Calculated properties

beta-MnO2 [P42/mnm]
functional: r2SCAN
site magnetic moment (max.): 2.39 μ_B
saturation magnetic polarisation Js: 0.00 T
ferromagnetic stabilization energy relative to the lowest competing magnetic order: -59 meV per magnetic atom
experiment: ordered moment = 2.34 μB (rutile, for Mn, neutron scattering)

FeTa3S6 [#182]
functional: r²SCAN+U
site magnetic moment (max.): 3.43 μ_B
saturation magnetic polarisation Js: 0.23 T
absolute value of the spin polarization at EF: 26 %
ferromagnetic stabilization energy relative to the lowest competing magnetic order: 7 meV per magnetic atom

MnRhAs [#189]
functional: r2SCAN
site magnetic moment (max.): 3.94 μ_B
saturation magnetic polarisation Js: 0.00 T
absolute value of the spin polarization at EF: 0.00 %
ferromagnetic stabilization energy relative to the lowest competing magnetic order: -15 meV per magnetic atom
experiment: ordered moment = 3.55 μB (hexagonal Fe2P-type, for Mn, 6 K, neutron diffraction)

HfCrCo [#38]
functional: r2SCAN
site magnetic moment (max.): 2.26 μ_B
saturation magnetic polarisation Js: 0.56 T
absolute value of the spin polarization at EF: 2 %

Ag24RuP7Te32 [#1]
functional: r²SCAN+rVV10
site magnetic moment (max.): 1.30 μ_B
saturation magnetic polarisation Js: 0.02 T

HfV2O6 [#60]
functional: r²SCANh
remark: the magnetic order is undecided
site magnetic moment (max.): 0.76 μ_B
saturation magnetic polarisation Js: 0.26 T
ferromagnetic stabilization energy relative to the lowest competing magnetic order: 1 meV per magnetic atom

CuSi23O48 [#1]
functional: r2SCAN
remark: the magnetic order is undecided
site magnetic moment (max.): 1.12 μ_B
saturation magnetic polarisation Js: 0.02 T
ferromagnetic stabilization energy relative to the lowest competing magnetic order: 0.0 meV per magnetic atom

LaFeGe3 [#107]
functional: r2SCAN
site magnetic moment (max.): 1.71 μ_B
saturation magnetic polarisation Js: 0.14 T
absolute value of the spin polarization at EF: 6 %
ferromagnetic stabilization energy relative to the lowest competing magnetic order: 47 meV per magnetic atom

Mn5Ge [#38]
functional: r2SCAN
site magnetic moment (max.): 3.74 μ_B
saturation magnetic polarisation Js: 0.00 T
absolute value of the spin polarization at EF: 0.00 %
ferromagnetic stabilization energy relative to the lowest competing magnetic order: -119 meV per magnetic atom

Sr24Hf3WO32 [#123]
functional: r2SCAN
remark: the magnetic order is undecided
site magnetic moment (max.): 0.88 μ_B
saturation magnetic polarisation Js: 0.02 T
ferromagnetic stabilization energy relative to the lowest competing magnetic order: 0.0 meV per magnetic atom

NaNd3MnTi3O12 [#1]
functional: r²SCAN+U
remark: 4f moments left out
site magnetic moment (max.): 4.09 μ_B
saturation magnetic polarisation Js: 0.00 T
ferromagnetic stabilization energy relative to the lowest competing magnetic order: -5 meV per magnetic atom

HgSi29N40 [Pm]
functional: r2SCAN
site magnetic moment (max.): 0.45 μ_B
saturation magnetic polarisation Js: 0.00 T
ferromagnetic stabilization energy relative to the lowest competing magnetic order: -6 meV per magnetic atom

FeCoSi2 [#4]
functional: r2SCAN
site magnetic moment (max.): 0.73 μ_B
saturation magnetic polarisation Js: 0.29 T
absolute value of the spin polarization at EF: 43 %
ferromagnetic stabilization energy relative to the lowest competing magnetic order: 24 meV per magnetic atom

SrMg14FeSi8O32 [P-1]
functional: r²SCAN+U
remark: the magnetic order is undecided
site magnetic moment (max.): 3.50 μ_B
saturation magnetic polarisation Js: 0.08 T
ferromagnetic stabilization energy relative to the lowest competing magnetic order: 0.0 meV per magnetic atom

DyZrSb [#139]
functional: r2SCAN
remark: 4f moments left out; the magnetic order is undecided
site magnetic moment (max.): 0.23 μ_B
saturation magnetic polarisation Js: 0.00 T
absolute value of the spin polarization at EF: 0.00 %
ferromagnetic stabilization energy relative to the lowest competing magnetic order: -2 meV per magnetic atom
experiment: ordered moment = 4.6 μB (powder, for Dy, 2 K, neutron diffraction)

VWAsP [#31]
functional: r²SCAN+rVV10
site magnetic moment (max.): 0.79 μ_B
saturation magnetic polarisation Js: 0.00 T
absolute value of the spin polarization at EF: 0.00 %
ferromagnetic stabilization energy relative to the lowest competing magnetic order: -11 meV per magnetic atom

TaSi31 [Cm]
functional: r2SCAN
remark: the magnetic order is undecided
site magnetic moment (max.): 0.44 μ_B
saturation magnetic polarisation Js: 0.02 T
ferromagnetic stabilization energy relative to the lowest competing magnetic order: -3 meV per magnetic atom

Mo31SiS64 [#187]
functional: r²SCAN+rVV10
site magnetic moment (max.): 0.25 μ_B
saturation magnetic polarisation Js: 0.00 T
ferromagnetic stabilization energy relative to the lowest competing magnetic order: -3 meV per magnetic atom

CoHF3 [Pnma]
functional: r²SCAN+U
remark: the magnetic order is undecided
site magnetic moment (max.): 2.65 μ_B
saturation magnetic polarisation Js: 0.00 T
ferromagnetic stabilization energy relative to the lowest competing magnetic order: 0.0 meV per magnetic atom

V12CuGe3 [#47]
functional: r2SCAN
site magnetic moment (max.): 0.99 μ_B
saturation magnetic polarisation Js: 0.00 T
absolute value of the spin polarization at EF: 0.00 %
ferromagnetic stabilization energy relative to the lowest competing magnetic order: -11 meV per magnetic atom

Li2Mn5F12 [#14]
functional: r²SCAN+U
site magnetic moment (max.): 4.27 μ_B
saturation magnetic polarisation Js: 0.00 T
ferromagnetic stabilization energy relative to the lowest competing magnetic order: -16 meV per magnetic atom

Gd3Y5O12 [#148]
functional: r2SCAN
remark: the magnetic order is undecided
site magnetic moment (max.): 6.85 μ_B
saturation magnetic polarisation Js: 0.00 T
ferromagnetic stabilization energy relative to the lowest competing magnetic order: -2 meV per magnetic atom

CrNi5 [#65]
functional: r²SCAN+rVV10
remark: the magnetic order is undecided
site magnetic moment (max.): 2.34 μ_B
saturation magnetic polarisation Js: 0.90 T
absolute value of the spin polarization at EF: 9 %
ferromagnetic stabilization energy relative to the lowest competing magnetic order: 4 meV per magnetic atom

Mn2ZrS6 [#164]
functional: r²SCAN+rVV10
remark: the magnetic order is undecided
site magnetic moment (max.): 3.15 μ_B
saturation magnetic polarisation Js: 0.39 T
ferromagnetic stabilization energy relative to the lowest competing magnetic order: 0.0 meV per magnetic atom

MgV3O7 [#62]
functional: r²SCAN+U
remark: the magnetic order is undecided
site magnetic moment (max.): 0.72 μ_B
saturation magnetic polarisation Js: 0.00 T
ferromagnetic stabilization energy relative to the lowest competing magnetic order: 0.0 meV per magnetic atom

Li5Sr3Cd2 [#65]
functional: r²SCAN+rVV10
remark: the magnetic order is undecided
site magnetic moment (max.): 0.07 μ_B
saturation magnetic polarisation Js: 0.03 T
absolute value of the spin polarization at EF: 15 %

Ag8IrV7F48 [P-1]
functional: r2SCAN
remark: the magnetic order is undecided
site magnetic moment (max.): 0.82 μ_B
saturation magnetic polarisation Js: 0.03 T
ferromagnetic stabilization energy relative to the lowest competing magnetic order: 0.0 meV per magnetic atom

Ti4Hg2N [#227]
functional: r²SCAN+rVV10
remark: the magnetic order is undecided
site magnetic moment (max.): 0.23 μ_B
saturation magnetic polarisation Js: 0.00 T
absolute value of the spin polarization at EF: 0.00 %
ferromagnetic stabilization energy relative to the lowest competing magnetic order: -2 meV per magnetic atom

Y5Pt2O12 [#12]
functional: r2SCAN
remark: the magnetic order is undecided
site magnetic moment (max.): 0.18 μ_B
saturation magnetic polarisation Js: 0.05 T
absolute value of the spin polarization at EF: 91 %
ferromagnetic stabilization energy relative to the lowest competing magnetic order: 0.0 meV per magnetic atom

Pb4Sn11MoTe16 [I4/mmm]
functional: r²SCAN+rVV10
site magnetic moment (max.): 2.06 μ_B
saturation magnetic polarisation Js: 0.02 T

Fe3Ir [P63/mmc]
functional: r2SCAN
site magnetic moment (max.): 2.92 μ_B
saturation magnetic polarisation Js: 0.00 T
absolute value of the spin polarization at EF: 0.00 %
ferromagnetic stabilization energy relative to the lowest competing magnetic order: -4 meV per magnetic atom

Zn11ZrMo12O48 [C2]
functional: r²SCANh
site magnetic moment (max.): 0.42 μ_B
saturation magnetic polarisation Js: 0.03 T